Calculated properties

CTGS (Ca3Ga3TaSi2O14) by PBE0 → elastic tensor component C33 227 GPa, elastic tensor component C44 24.0 GPa, elastic tensor component C66 41.4 GPa [expt.: C33 = 218.3 GPa (4.2 K, ultrasonic pulse-echo), C44 = 41.5 GPa (impedance and pulse-echo), C66 = 38.3 GPa (4.2 K, ultrasonic pulse-echo)]
palladium selenide (PdSe) (P42/mbc), based on the r2SCAN crystal structure by HISS → calculated minimum direct band gap 1.39 eV